Simulation summary

| formula | space group | system | experiment | functional | result |
|---|---|---|---|---|---|
| TiCu₂Gd₂La₂O₁₀ | P2₁/c, #14 | - | - | r²SCAN+U | E_f -3.05 eV per atom |
| MoGaO₃ | P6₃/mmc, #194 | - | - | r²SCAN+U | theoretical density 6.33 g/cc; E_compound − E_competing phases -7 meV per atom |
| (111) Fe₂Ca₂N₃ surface | C2/m, #12 | - | - | r2SCAN | surface formation energy 1.13 J/m² |
| Pd₆CeO₈ | Immm, #71 | - | - | r2SCAN | average volume per atom 12.8 Å^3/atom |
| Se₈S | C2, #5 | - | - | HSE06 | calculated VBM–CBM gap 1.99 eV |
| ordered In₀.₇₅Ga₀.₂₅N | I4̄2m, #121 | - | - | r2SCAN | bulk modulus 152 GPa |
| (221) NiSmB₄ surface | Cmmm, #65 | spin-restricted | - | r2SCAN | surface formation energy 1.84 J/m² |
| Nb₃I₈ | P3m1, #156 | - | - | r²SCAN+D4 | maximum on-site magnetic moment 0.20 Bohr magnetons; volume magnetization μ0M 0.00 T; energy gain of the FM state over the most stable alternative spin configuration -3 meV per magnetic atom |
| anatase HfO2 | I41/amd | - | HfO2 (monoclinic, P21/c): band gap = 5.8 eV | HSE06 | calculated VBM–CBM gap 6.13 eV |
| KInAs4 | Fdd2 | - | - | r2SCAN | average volume per atom 26.9 Å^3/atom |
| Al₂Fe₃MgSi₂N₈ | P4̄, #81 | - | - | r2SCAN | E_f -0.91 eV per atom |
| MoV₂Si | P4₂/mmc, #131 | - | - | r2SCAN | calculated VBM–CBM gap 0.00 eV |
| Fe₄CoTe₄ | Pmm2, #25 | - | - | r2SCAN | theoretical density 6.58 g/cc; E_compound − E_competing phases 55 meV per atom; cohesive energy per atom 3.70 eV per atom |
| (C2H6)(CH4)(HCl)2(PCl2F) | P-1 | (100) surface | - | r²SCAN+rVV10 | IP 7.15 eV |
| wurtzite AgBr | - | - | AgBr (bromargyrite (halite type), Fm-3m): refractive index = 2.253 (at 589 nm) | r²SCAN, of the electrons alone, at long wavelengths | double refraction 0.008; refractive index n 1.990 |
| YbLiH₃ | Pnma, #62 | - | - | r2SCAN | E_f -0.57 eV per atom |
| ZnMg₃Si₃As₆Se | R3, #146 | - | - | r²SCANh | calculated VBM–CBM gap 2.51 eV |
| Ta2W3Ge2Si8 | I4/mmm | - | - | r²SCAN+rVV10, with independent particles | film extinction coefficient at 365 nm 2.46; thin-film refractive index (n) at λ = 365 nm 3.96 |
| NaSi₃As | R3m, #160 | - | - | HSE06 | calculated VBM–CBM gap 0.82 eV |
| (101̄7) ZrNaSe₂ surface | R3̄m, #166 | - | - | r2SCAN | work function Φ 2.82 eV |
| PtMn₃ | P6₃/mmc, #194 | - | - | r2SCAN | E_f -0.46 eV per atom |
| Ga₂Sr₈O | C2/m, #12 | - | - | r²SCAN+rVV10, with independent particles | film extinction coefficient at 248 nm 1.14; thin-film refractive index (n) at λ = 248 nm 1.27 |
| HfCdS₃ | R3̄, #148 | - | - | r2SCAN | calculated VBM–CBM gap 1.99 eV |
| AgO | Pm3̄n, #223 | - | AgO (P21/c): band gap = 1.1 eV (upper end of a quoted experimental range) | r2SCAN | calculated VBM–CBM gap 0.00 eV |